[PBE with spin-orbit coupling, self-consistent] MnTcO3 in R-3: self-consistent anisotropy constant K in PBE = 1.88 MJ/m³, self-consistent anisotropy energy per magnetic atom in PBE = 0.333 meV
[r²SCAN+U] Ni2(AsO4)Cl in I41/amd: largest atomic moment = 1.67 μB, magnetisation = 0.00 T, lead of parallel spins over the best other order = -17 meV per magnetic atom
[DFT (PBE)] LuIrSi in Pnma: shear modulus = 84 GPa, Young's modulus = 214 GPa
[DD-r²SCANH with spin-orbit coupling] CsAuO2 in Immm: excess of the least direct gap over the band gap by DD-r2SCANH = 0.47 eV
[DFT (PBE)] RbYbF3 in Pm-3m: volume = 19.7 Å³/atom
[DFT (r2SCAN)] HgCd2O3 in C2/m: density = 9.22 g/cm³, energy above competing phases = 29 meV/atom, cohesive energy = 2.81 eV/atom
[DFT (r2SCAN)] Zr5SiSb3 in P63/mcm: energy given off on taking up F2 = 9.51 eV per molecule, mass that the first step takes up as F2 = 8.9 %
[constrained RPA (on PBEsol's bands without spin)] Bi2CuO4 in C2/c: repulsion U in the frontier d bands by constrained RPA = 2.0 eV, ratio U/W of the frontier d bands by constrained RPA = 1.84, ratio of the cost of moving an electron between two ions to its orbitals' spread by hopping = 2.33
[DFT (r2SCAN)] TiVNiZn in F-43m: largest atomic moment = 2.13 μB, magnetisation = 0.65 T, size of the spin polarisation at Fermi level = 100 %, lead of parallel spins over the best other order = 94 meV per magnetic atom
[DFT (r2SCAN)] LiTi2Pt3As3 in P3m1: volume = 17.6 Å³/atom
[r²SCAN+U] CaCo4O5 in C2/c: largest atomic moment = 2.46 μB, magnetisation = 0.00 T, lead of parallel spins over the best other order = -43.6 meV per magnetic atom
[DFT (r2SCAN)] Pt2Sb in I4/mcm: volume = 18.9 Å³/atom
[DFT (PBE)] RbWF6 in R-3m: density = 4.29 g/cm³, energy above competing phases = -69 meV/atom, cohesive energy = 4.75 eV/atom
[r²SCAN+rVV10] Gd3Mg2Au5 in R-3m: largest atomic moment = 7.10 μB, magnetisation = 0.00 T, size of the spin polarisation at Fermi level = 0.0 %, lead of parallel spins over the best other order = -6 meV per magnetic atom
[HSEsol] RbAs in P3121: volume = 35.5 Å³/atom [experimental value: RbAs (P212121): volume = 34.27 Å³/atom (diffraction)]
[DFT (r2SCAN)] SrLa2O4 in I-42d: volume = 15.3 Å³/atom